DFT results

| Formula | Space group | System | Theory | Remark | Result | measured |
|---|---|---|---|---|---|---|
| RbCoF3 | Pm-3m | - | PBE+D3 | the highest polar mode's | TO phonon frequency at Γ 350 cm-1 | - |
| Ge3NiY | Cmmm | - | PBE+D3 | - | P-wave velocity 5.28 km s⁻¹; transverse sound velocity vt 3.09 km s⁻¹; Debye temperature (ΘD) 391 K | Debye temperature = 236 K (from the heat capacity, on a single crystal) |
| calcite-type iron borate | - | - | B3LYP | - | calculated minimum direct band gap 3.52 eV | - |
| K3NaSe8Sn3 | P4/nbm | on the r2SCAN+rVV10 structure | G0W0@r2SCAN | - | calculated minimum direct band gap 2.95 eV | - |
| aluminum molybdate (Al2Mo3O12) | P21/c | - | B3LYP | - | calculated band gap 5.6 eV | - |
| HoRh | Pm-3m | - | rVV10 | - | lattice constant a 3.432 angstrom | a = 3.377 Å (diffraction) |
| B2 AlPd | - | - | PBE+D3 | - | average volume per atom 14 Å3/atom | - |
| ScCo2 | Fd-3m | - | r2SCAN+D4 | - | average volume per atom 14 Å3/atom | volume = 13.63 Å³/atom (diffraction) |
| spinel FeCr2S4 | Fd-3m | - | revPBE+D3 | D3 may have made this false | E_form -0.9 eV atom⁻¹ | formation enthalpy = -488.4 kJ/mol (powder, 298.15 K, solid-state galvanic cell EMF) |
| europium hexaboride (EuB6) | Pm-3m | - | AM05 | - | lattice constant a 4.126 angstrom | a = 4.182 Å (CaB6 type) |
| LaNi12B6 | Cmc21 | - | BEEF-vdW | - | magnetization M 0.0 μ_B/atom | - |
| T′-neodymium cuprate | - | - | HSEsol | without LO-TO splitting | top zone-centre optical mode 531 cm-1 | highest zone-centre phonon = 510 cm⁻¹ (single crystal, 300 K, infrared reflectance) |
| holmium nitride (HoN) | Fm-3m | - | PBE0 | - | E_form -1.9 eV atom⁻¹ | formation enthalpy = -356 kJ/mol (rock salt) |
| Hg3Te4Tl2 | C2/c | - | BLYP | it relaxed far from the starting structure | E_form -0.2 eV atom⁻¹ | - |
| NaCl-type cerium nitride | - | - | MACE-MPA-0 (a learned potential that was trained on PBE), at its own relaxed structure and not DFT's | - | E_form -1.5 eV atom⁻¹ | formation enthalpy = -326.6 kJ/mol (298 K) |
| lithium magnesium phosphate (LiMgPO4) | Pnma | - | revPBE+D3 | of the electrons alone, at long wavelengths | index of refraction (n) 1.64; birefringence magnitude 0.0226 | - |
| La2S3 | Pnma | - | GGA-PBEsol | - | average volume per atom 24 Å3/atom | volume = 25.78 Å³/atom (diffraction) |
| gadolinium iron borate (GdFe3(BO3)4) | R32 | - | HSE06+D3 | - | average volume per atom 10 Å3/atom | volume = 9.87 Å³/atom (297 K, diffraction) |
| γ-CuBr | F-43m | - | rev-vdW-DF2 | - | elastic modulus C33 55.0 GPa; elastic modulus C44 15.7 GPa; elastic modulus C66 15.7 GPa | C44 = 14.7 GPa |
| skutterudite cobalt triarsenide | Im-3 | - | r2SCANh | - | bulk modulus 127 GPa | bulk modulus = 101 GPa (skutterudite) |
| C11b CuHf2 | - | - | GGA-PBE | - | E_form -0.2 eV atom⁻¹ | - |
| sphalerite-type cadmium selenide | - | - | BLYP | - | lattice constant a 6.318 angstrom | a = 6.05 Å (cubic, 300 K) |
| α-manganese(II,III) oxide | - | - | r2SCAN+U | in its own antiferromagnetic order | magnetization M 0.0 μ_B/atom | saturation moment per atom = 0.264 μB (body-centred tetragonal) |
| Ag2NbP2S8 | Pnma | - | r2SCAN+D4 | - | average volume per atom 21 Å3/atom | volume = 20.92 Å³/atom (diffraction) |